First-principles data

* Magnéli phase V<sub>5</sub>O<sub>9</sub> in P-1: r²SCAN0 heat of formation -2.93 eV atom⁻¹ [observed: formation enthalpy = -3393 kJ/mol (powder, 298.15 K, combustion calorimetry)]
* fluorite-type AuIn<sub>2</sub>: MS2 heat of formation -0.27 eV atom⁻¹ [observed: formation enthalpy = -18 kcal/mol, or -0.26 eV/atom (298.15 K)]
* hexagonal indium mononitride: MS2 heat of formation 0.06 eV atom⁻¹ [observed: formation enthalpy = -4.2 kcal/mol (298 K)]
* A15 vanadium-gallium in Pm-3n: PBE0 heat of formation -0.49 eV atom⁻¹
* Sr<sub>5</sub>Si<sub>2</sub>As in I4/mcm: r2SCAN heat of formation -0.74 eV atom⁻¹
* CrMnRuGe in I-4m2: r2SCAN heat of formation -0.18 eV atom⁻¹
* half-Heusler HfCoSb: revTPSS heat of formation -0.72 eV atom⁻¹
* marcasite-type osmium diantimonide: OFR2 heat of formation -0.05 eV atom⁻¹ [observed: formation enthalpy = -22.2 kJ/mol (powder, high-temperature direct synthesis calorimetry)]
* Rb<sub>5</sub>HfS<sub>4</sub> in Pmmn: r²SCAN+rVV10 heat of formation -1.38 eV atom⁻¹
* Ba<sub>5</sub>Sn<sub>2</sub>Sb in I4/mcm: r2SCAN heat of formation -0.94 eV atom⁻¹
* CaLa7Mn8O24 in P4/mmm: r²SCAN+U heat of formation -2.94 eV atom⁻¹
* YMgSb<sub>2</sub> in P4/nmm: r²SCAN+rVV10 heat of formation -0.79 eV atom⁻¹
* Rb<sub>8</sub>I<sub>3</sub>Cl<sub>4</sub> in C2/m: r²SCAN+rVV10 heat of formation -1.84 eV atom⁻¹
* AlTi4N3 in P63/mmc: r²SCANh heat of formation -1.64 eV atom⁻¹
* Sm<sub>2</sub>Cr<sub>2</sub>C<sub>3</sub> in C2/m: r2SCAN heat of formation -0.28 eV atom⁻¹
* LuNpON in Pmma: r2SCAN heat of formation -2.29 eV atom⁻¹
* Li<sub>2</sub>ZnNpF<sub>8</sub> in Cmmm: r2SCAN heat of formation -3.30 eV atom⁻¹
* LaTaN3 in C2/m: r2SCAN heat of formation -1.30 eV atom⁻¹
* Y<sub>3</sub>RhN in Cmcm: r2SCAN heat of formation -1.07 eV atom⁻¹
* ScHfZn<sub>2</sub> in P4/mmm: r2SCAN heat of formation -0.31 eV atom⁻¹
* VCr<sub>2</sub>Ga in P4<sub>2</sub>/mmc: r2SCAN heat of formation -0.09 eV atom⁻¹
* FeV2O4 in Fd-3m: PBE0 heat of formation -2.49 eV atom⁻¹
* Cs<sub>9</sub>InO<sub>4</sub> in I4/mcm: r²SCAN+rVV10 heat of formation -1.10 eV atom⁻¹
* Cs<sub>6</sub>I<sub>5</sub> in C2/m: r²SCAN+rVV10 heat of formation -1.58 eV atom⁻¹